With SCAN, we obtain for AgPtW2 [Pmm2] (on the lattice of W2CoPt) a density of states within about 0.2 eV of the Fermi energy of 0.401 states/eV per atom and a mean Fermi velocity ⟨v_F⟩ of 4.707 10⁵ m/s.
Calculations on Al8Co4Hf [I4/mmm] (+4.5% biaxial strain in the (110) plane) with MACE-MPA-0 (machine-learned potential) yield a volume of 14.7 Å³ per atom.
Calculations on AsClFeMn [P3m1] (at 4 GPa) with DFT-PBEsol yield a mean Fermi velocity ⟨v_F⟩ of 2.449 10⁵ m/s and a largest single-site spin moment (m_max) of 3.450 Bohr magnetons.
With DFT-r2SCAN, we obtain for Al3P2As [P3m1] (on the lattice of Ga3P2As) a lowest zone-centre optic mode frequency (negative when imaginary) of 82.80 cm⁻¹.
Calculations on CoCu3F6 [P21/c] with PBE+U yield a heat of formation of -1.72 eV per atom.
In experiments on NTa (P63/mmc), the volume is 9.89 Å³/atom (diffraction). Calculations on NTa [P63/mmc] with DFT-PBEsol yield a volume of 10.6 Å³ per atom.
With DFT-PBEsol, we obtain for Zr2FeCu3 [R-3m] (remark: doubtful) a crystal density of 8.399 g/cm^3, a mean NN distance of 2.583 angstrom, an a-axis length of 4.867 angstrom, a c-axis lattice parameter of 12.40 angstrom and a mean distance d_avg of the 12 nearest atoms from the Cu site of 2.681 angstrom.
Calculations on Mg6WTeO12 [R-3] with DFT-PBEsol yield an a-axis length of 8.576 angstrom, a c-axis lattice parameter of 10.35 angstrom, a crystal density of 4.909 g/cm^3 and a mean NN distance of 1.953 angstrom.
With DFT-PBE, we obtain for CRu3Zr [Pm-3m] a lowest zone-centre optic mode frequency (negative when imaginary) of 158.7 cm⁻¹.
As measured, unstrained Mo2S3 (P21/m) has a volume of 16.48 Å³/atom (diffraction). Calculations on Mo2S3 [P21/m] (+2.4% biaxial strain in the (100) plane) with GFN1-xTB (tight binding) (remark: doubtful: it relaxed to a cell whose proportions differ from the given one's by over 8%) yield a volume of 19.3 Å³ per atom.
Calculations on Ti2Zr [P6/mmm] with DFT-PBEsol (remark: without LO-TO splitting) yield a highest phonon wavenumber at q = 0 (without LO–TO splitting) of 190 cm⁻¹.
Experimentally, unstrained CuInSe2 (chalcopyrite, I-42d) has a density of 5.77 g/cm³. With DFT-PBEsol, we obtain for CuInSe2 [R3m] (+1% uniaxial strain along [11-20]) an a-axis length of 4.069 angstrom, a c-axis lattice parameter of 19.97 angstrom, a crystal density of 5.808 g/cm^3, a mean NN distance of 2.451 angstrom, a shortest center-to-vertex distance in the Cu coordination polyhedron of 2.390 angstrom and a maximum first-shell bond length around copper of 2.484 angstrom.
Experiment gives MgS (Fm-3m) a volume of 17.61 Å³/atom (diffraction). Calculations on rock-salt MgS with SevenNet-0 (machine-learned potential) yield a volume of 17.8 Å³ per atom.
Calculations on BiCoTi [F-43m] with MACE-MPA-0 (machine-learned potential) yield a volume of 18.2 Å³ per atom.
With DFT (LDA), we obtain for Fe4Co3Pd [Im-3m] (on the lattice of Fe4Co3Ni) a net spin moment of 2.01 Bohr magnetons per atom.
With DFT-PBE, we obtain for Fe4Ge6Pb [I-42m] a net spin moment of 0.17 Bohr magnetons per atom.
Calculations on olivine Mg2O4Si (-1.5% uniaxial strain along [100]) with PET-OMat-S (machine-learned potential) yield an elastic strain energy of 1.216 meV per atom and a uniaxial stress σ (positive in tension) of -2.410 GPa.
Calculations on GeO6Si2 [C222] (-1% biaxial strain in the (001) plane) with DFT-PBE yield an elastic strain energy of 1.244 meV per atom and a mean biaxial stress (tension positive) of -1.165 GPa.
With DFT-PBE, we obtain for HfGeSi [Fdd2] (at 1.5 GPa) a density of states within about 0.2 eV of the Fermi energy of 0.325 states/eV per atom.
Calculations on a sheet of GaTe (+2.4% biaxial strain in its plane) with DFT-PBE yield a calculated minimum vertical band gap of 1.208 eV.
With MACE-MPA-0 (machine-learned potential), we obtain for RuPt2Ni2Si4 [P3m1] (remark: without LO-TO splitting) a highest phonon wavenumber at q = 0 (without LO–TO splitting) of 377 cm⁻¹.
Calculations on ordered Hf0.5Zr0.5O2 [P-4m2] (+0.8% uniaxial strain along [001]) with SevenNet-l3i5 (machine-learned potential) yield a volume of 11.6 Å³ per atom.
In the lab, unstrained WS2 (hexagonal, P63/mmc) shows a = 3.155, c = 12.35 Å. In the lab, unstrained WS2 (tungstenite, hexagonal, P63/mmc) shows a density of 7.5 g/cm³ (283 K). With PBE+D3(BJ), we obtain for WS2 [P63/mmc] (-1% biaxial strain in the (0001) plane) an a-axis length of 3.122 angstrom, a c-axis lattice parameter of 12.17 angstrom, a crystal density of 8.015 g/cm^3, a mean NN distance of 2.401 angstrom, a shortest center-to-vertex distance in the W coordination polyhedron of 2.401 angstrom and a maximum first-shell bond length around tungsten of 2.401 angstrom.
With DFT-PBE, we obtain for BCCr6Pb5 [Amm2] a heat of formation of 0.41 eV per atom.